Computed values

Task: estimate the vdW-DF2 result for Sr2TiZrO6 (I4/m) (remark: doubtful).
Answer: electron effective mass 0.78 m_e

Task: estimate the HSE06@PBE result for Al<sub>4</sub>Te<sub>2</sub>SeS (P3m1) (on the lattice of Ga4Te2SeS).
Answer: calculated band gap 1.28 eV

Q: What does PBEsol give for Zr<sub>3</sub>Se<sub>2</sub>S<sub>4</sub> (P-1) (+1% biaxial strain in the (001) plane, other dimensions held) (remark: doubtful)?
A: The electron effective mass is 0.61 m_e.

Task: estimate the r2SCAN result for NiSe (P4<sub>2</sub>/mmc) (-1.5% uniaxial strain along [001]).
Answer: cell volume per atom 18.5 Å^3/atom
In experiments on unstrained NiSe (P63/mmc), the volume is 15.55 Å³/atom (diffraction).

Task: estimate the PBEsol result for Sr<sub>2</sub>ZrSnO<sub>6</sub> (I4/m) (remark: without LO-TO splitting).
Answer: highest Γ-point phonon frequency 778 cm-1

Q: What does PBEsol give for IrPtSi<sub>2</sub> (Pmn2<sub>1</sub>) (-2.25% uniaxial strain along [010])?
A: The lattice parameter a is 3.566 angstrom, the b is 5.302 angstrom, the unit cell dimension c is 6.057 angstrom, the density is 12.86 g cm⁻³, the mean nearest-neighbor separation is 2.399 angstrom and the shortest Pt–neighbor distance in the first coordination shell is 2.392 angstrom.

Task: estimate the PW91 result for CuAu-ordered Ga<sub>2</sub>AsP (-4.5% biaxial strain in the (001) plane, other dimensions held).
Answer: electron effective mass 0.32 m_e

Task: estimate the PBEsol result for rocksalt BaTe (Fm-3m) (-1.5% uniaxial strain along [111]).
Answer: static k value 12.7

Q: What does PBEsol give for MgZnSnO<sub>4</sub> (Imma) (+3% biaxial strain in the (001) plane) (remark: doubtful)?
A: The hole eff. mass (directional harmonic avg.) is 1.533 m_e.

Q: What does SevenNet-l3i5 (machine-learned potential) give for InGaPAs (P3m1) (+2% biaxial strain in the (0001) plane)?
A: The E<sub>strain</sub> is 6.979 meV per atom and the average in-plane normal stress (+ tensile, − compressive) is 2.163 GPa.

Task: estimate the PBE+D3 result for AlBP<sub>2</sub> (P1) (P1 order).
Answer: calculated band gap 0.80 eV

Task: estimate the r²SCAN+rVV10 result for ReAg (Pm-3m).
Answer: calculated band gap 0.00 eV

Q: What does r²SCAN+SOC give for ThCu<sub>2</sub>Sn<sub>2</sub> (P4/nmm) (+1% biaxial strain in the (001) plane) (remark: doubtful)?
A: The electronic DOS in a window of about ±0.2 eV centered on the Fermi energy is 0.297 states/eV per atom.

Q: What does GW (G0W0@PBE) give for Al<sub>2</sub>GaP<sub>2</sub>As (P3m1)?
A: The calculated direct band gap is 2.445 eV.

Task: estimate the PET-OMat-S (machine-learned potential) result for Ta<sub>2</sub>Nb<sub>2</sub>C<sub>3</sub> (I4/mmm).
Answer: enthalpy of formation -0.61 eV atom⁻¹

Task: estimate the optB88-vdW result for ZrS<sub>2</sub> (Fm-3m).
Answer: cell volume per atom 20.5 Å^3/atom

Task: estimate the PBE result for Cd<sub>3</sub>Pr (R-3m) (+2% biaxial strain in the (0001) plane, other dimensions held) (remark: doubtful).
Answer: electronic DOS in a window of about ±0.4 eV centered on the Fermi energy 1.377 states/eV per atom

Task: estimate the PBE result for YAl3N4 (Cmmm).
Answer: cell volume per atom 10.1 Å^3/atom

Task: estimate the LDA result for WMoS2Te2 (P3m1) (remark: doubtful: the gap is so narrow that the bands may be crossed or inverted).
Answer: calculated direct band gap 1.259 eV

Task: estimate the PBEsol result for W<sub>2</sub>MoO<sub>9</sub> (P-3m1).
Answer: cell volume per atom 13.7 Å^3/atom

Task: estimate the MACE-MPA-0 (machine-learned potential) result for Mn (Fmmm) (remark: doubtful).
Answer: cell volume per atom 11.0 Å^3/atom
As measured, Mn (I-43m) has a volume of 12.21 Å³/atom (298 K, diffraction).

Task: estimate the bond-order (force field) result for CdZnTe2 (P-4m2) (remark: without LO-TO splitting).
Answer: highest Γ-point phonon frequency 236 cm-1

Q: What does r2SCAN give for Pb<sub>2</sub>ZrHfO<sub>6</sub> (Pmm2) (-2% biaxial strain in the (001) plane)?
A: The cell volume per atom is 14.2 Å^3/atom.

Q: What does rVV10 give for NbSiC<sub>2</sub> (Cm) (remark: doubtful: it includes the strain energy of another functional's geometry)?
A: The enthalpy of formation is 0.10 eV atom⁻¹.